Calculated properties

RuCoSi4 (R-3m), under 7.5 GPa
functional: DFT (PBEsol)
a-axis lattice constant: 3.689 Å
c: 20.03 Å
calculated density: 5.745 g/cm3
⟨d_NN⟩: 2.275 Å
distance from cobalt to the closest atom in its first coordination shell: 2.225 Å
d_max from Co to its first coordination shell: 2.285 Å

YSc4GaN6 (C2)
functional: DFT (r2SCAN)
remark: doubtful
electron effective mass m*: 0.32 m₀

Rh (Fm-3m)
functional: CHGNet 0.3.0 (machine-learned potential)
mean atomic volume: 14.2 Å³ per atom
lab value: volume 13.75 Å³/atom (diffraction)

CsRb3Se6 (Cm), -4.5% biaxial strain parallel to (001), zero out-of-plane strain
functional: DFT (PBEsol)
electron effective mass m*: 0.49 m₀

Ru3Sb (Pm-3m), on the lattice of Ni3Sb
functional: SevenNet-l3i5 (machine-learned potential)
bulk modulus K: 485 GPa

Ba2InNbO6 (P4/mmm), (001) in-plane biaxial strain of +2%
functional: DFT (PBEsol)
softest optical mode frequency at q = 0 (negative if unstable): -274.0 1/cm

AuTe2I (Pmma), (010) in-plane biaxial strain of +1.5%
functional: DFT (PBEsol)
remark: doubtful
DOS near E_F (about ±0.2 eV): 0.108 states/eV per atom

wurtzite ZnS, (11-20) in-plane biaxial strain of -1.2%
functional: DFT (PBE)
remark: without LO-TO splitting
maximum zone-center phonon frequency (no LO-TO splitting): 330 1/cm
lab value: unstrained ZnS (F-43m): highest zone-centre phonon 277 cm⁻¹ (Raman scattering at room temperature)

MgCdZn4O6 (Cm)
functional: SevenNet-l3i5+D3(BJ) (machine-learned potential)
remark: without LO-TO splitting
maximum zone-center phonon frequency (no LO-TO splitting): 595 1/cm

Sc2InGaO6 (R3)
functional: SevenNet-0 (machine-learned potential)
C44: 64.35 GPa
Poisson's ratio from the Hill-averaged bulk and shear moduli: 0.326
polycrystalline P-wave velocity: 7.023 km s⁻¹
S-wave velocity of the polycrystalline material: 3.570 km s⁻¹
Debye characteristic temperature from elastic data: 523.5 K

Al2NP (R3m), Pm atomic arrangement with 50% mixed pairs
functional: DFT (PBEsol)
a-axis lattice constant: 3.522 Å
c: 16.95 Å
calculated density: 2.747 g/cm3
⟨d_NN⟩: 2.027 Å

PbZnSSe (Pmm2)
functional: HSEsol
computed VBM–CBM gap: 0.61 eV

nitratine (NaNO3) (R-3c), +0.75% shear strain between [0001] and [11-20]
functional: PET-OMAD-S+D3(BJ) (machine-learned potential)
ΔE vs. the undeformed cell: 0.033 meV per atom
shear stress σ_s: 0.129 GPa

Th2BiN2 (I4/mmm), under 1 GPa
functional: PET-OMat-S (machine-learned potential)
remark: without LO-TO splitting
maximum zone-center phonon frequency (no LO-TO splitting): 543 1/cm

Pb3ZrNb2O9 (P4mm), uniaxial strain ∥ [001]: +1.6%, transverse dimensions constant
functional: DFT (PBEsol)
⟨d_NN⟩: 2.148 Å
distance from oxygen to the closest atom in its first coordination shell: 1.965 Å
d_max from O to its first coordination shell: 2.267 Å

RhCo2Ni (Pmm2)
functional: DFT (LDA)
magnetic moment: 1.17 Bohr magnetons per atom